Calculated properties

Compound & Symmetry & System & Method & Calculated energy gap [eV] & measured \\
\hline
corundum-type In2O3 & R-3c & biaxially strained by +1.5% in the (0001) plane & PBE0@PBE & 3.2 & unstrained In2O3 (corundum type, R-3c): band gap 3.0 eV (approximate) \\
Hg2SnSe4 & I-4 & - & HSEsol & 0.8 & - \\
Ga2AlSb3 & I-4m2 & shear strain of +0.75% between the [110] and [001] directions & HSE06@PBE & 0.7 & - \\
PbGeTe2 & R3m & - & PBE0 & 1.3 & - \\
AlNbO4 & P-4m2 & at 5 GPa & GLLB-SC & 4.3 & - \\
As4SeO & Pc & at 2 GPa & DFT-LDA & 0.0 & - \\
ZrTiO4 & P21/m & at 10 GPa & r²SCAN & 3.3 & ZrTiO4 (alloy, Pbcn) at ambient pressure: band gap 3.65 eV (diffuse reflectance at room temperature) \\
Ta4CN & P312 & +1.6% biaxial strain in the (11-20) plane & GGA-PBEsol & 0.0 & - \\
MnSnSe3 & R3 & NM calculation & GGA-PBE & 0.0 & - \\
Ge & Ia-3 & at 2 GPa & GFN1-xTB (tight binding) & 0.0 & - \\
NiAs-type BaO & P63/mmc & - & PBE0+SOC & 4.5 & BaO (Fm-3m): band gap 4.2 eV (single crystal) \\
CuAlH4 & Cmmm & - & PBE+D3(BJ) & 0.0 & - \\